When B2 AuTi is calculated with r2SCAN meta-GGA, the atomic volume is 17 Å3/atom. Experiment gives AuTi (Pm-3m) a volume of 17.23 Å³/atom (diffraction). When Al3AsGaP3 (R3m) (+2.4% uniaxial deformation along [0001], cell otherwise fixed) is calculated with r2SCAN+D3(BJ), the electron band mass is 0.34 m_e. When NaCl-type AsB is calculated with DFT (PBE), the atomic volume is 12 Å3/atom. In the lab, AsB (F-43m) shows a volume of 13.63 Å³/atom (diffraction). We ran PET-OMat-S (machine-learned potential) on Ba2O6SnTi (Fm-3m) ((001) in-plane biaxial strain of +2.4%, no out-of-plane cell relaxation) (remark: without LO-TO splitting) and found that its maximum zone-center phonon frequency (no LO-TO splitting) is 660 cm⁻¹. When S2Sb2Te (I41md) is calculated with DFT (PBEsol) (remark: doubtful), the atomic volume is 29 Å3/atom. We ran DFT (PBE) on L12 Ir3Ta and found that its D_calc is 20.86 g/cm³, its mean distance to the closest neighbouring atom is 2.773 Å, its a is 3.921 Å and its mean Ir-site bond distance (CN = 12) is 2.773 Å. As measured, it has a density of 20.6 g/cm³ (approximate) and a = 3.889 Å (diffraction). When C3Si (P-4m2) ((001) in-plane biaxial strain of +3%) is calculated with GFN1-xTB (tight binding), the theoretical E_gap is 2.4 eV. When a 2D sheet of MoO10V2W (+1% in-plane biaxial strain) is calculated with rev-vdW-DF2, the net spin moment is 0.1 μB/atom. When LiIrGa2 (Fm-3m) (+3% biaxial strain in the (001) plane) is calculated with DFT (PBEsol) (remark: doubtful), the ΔE vs. the undeformed cell is 6.111 meV per atom. When Ag2Cl5Na3 (C2/m) (-0.75% axial strain in the [001] direction) is calculated with DFT (PBE), the a is 13.13 Å, the length of lattice vector b is 4.037 Å, the lattice constant c is 9.718 Å, the D_calc is 3.408 g/cm³, the mean distance to the closest neighbouring atom is 2.813 Å and the shortest Ag–X distance (X in the first shell) is 2.813 Å. We ran DFT (PBEsol) on rocksalt PbTe ((001) in-plane biaxial strain of +1%) and found that its ΔE vs. the undeformed cell is 2.569 meV per atom and its average in-plane stress (tensile positive) is 1.212 GPa. When Ag3In (Fm-3m) is calculated with DFT-LDA (remark: doubtful), the Fermi-surface average of v_F is 13.63 10⁵ m/s. When AsCuIn2S2 (I-4m2) is calculated with DFT (PBEsol) (remark: doubtful), the elastic constant C44 is 32.19 GPa, the polycrystalline Poisson's ratio ν (Hill average) is 0.335, the longitudinal sound speed in the polycrystalline material is 4.404 km s⁻¹, the S-wave velocity of the polycrystalline material is 2.195 km s⁻¹ and the Debye temperature from elastic constants is 257.3 K. When C4MoTaZr2 (C2/m) ((100) in-plane biaxial strain of -3%) is calculated with r2SCAN meta-GGA, the N(E) within ~0.2 eV of E_F is 0.292 states/eV per atom, the ΔE vs. the undeformed cell is 40.67 meV per atom and the average in-plane stress (tensile positive) is -19.18 GPa. We ran DFT (PBEsol) on Co7Ge6Zr4 (Im-3m) ((001) in-plane biaxial strain of -0.8%) and found that its atomic volume is 14 Å3/atom. When P2PbSi (P3m1) (at p = 2 GPa) is calculated with r2SCAN+rVV10, the atomic volume is 25 Å3/atom. When AgN4Sc2Ti (P-6m2) ((0001) in-plane biaxial strain of -1.5%) is calculated with DFT (PBE), the N(E) within ~0.2 eV of E_F is 0.149 states/eV per atom, the ΔE vs. the undeformed cell is 6.084 meV per atom and the average in-plane stress (tensile positive) is -4.972 GPa. When HfO6Pb2Ti (R3m) is calculated with DFT (PBEsol), the direction-averaged hole mass m_h (harmonic mean) is 0.612 m_e and the energy per atom referenced to the P4/mmm structure is -30.34 meV per atom. We ran PET-MAD-S 1.6 (machine-learned potential) on Al2AsN (P4/mmm) (-4.5% axial strain in the [100] direction) and found that its ΔE vs. the undeformed cell is 23.68 meV per atom and its uniaxial stress σ (positive in tension) is -12.46 GPa. We ran PET-OMAD-S (machine-learned potential) on BiIn (P4/mmm) and found that its atomic volume is 28 Å3/atom. When BiIn (P4/nmm) is measured, the volume is 29.88 Å³/atom (diffraction). We ran PBE+D3(BJ) on Mo3ReS8 (Pm) ((001) in-plane biaxial strain of +1.6%) and found that its a is 5.551 Å, its length of lattice vector b is 3.188 Å, its lattice constant c is 11.99 Å, its D_calc is 5.786 g/cm³, its mean distance to the closest neighbouring atom is 2.398 Å and its shortest Mo–X distance (X in the first shell) is 2.400 Å. When AlNi2O6V (R3) is calculated with MACE-MPA-0 (machine-learned potential) (remark: without LO-TO splitting), the maximum zone-center phonon frequency (no LO-TO splitting) is 748 cm⁻¹. We ran r2SCAN meta-GGA on ordered WS0.5Se1.5 (P3m1) and found that its theoretical min. direct gap is 1.358 eV. We ran r2SCAN meta-GGA on fluorite-type O2Sn and found that its ΔE_f is -1.6 eV atom⁻¹. In experiments on O2Sn (rutile, P42/mnm), the formation enthalpy is -138.8 kcal/mol.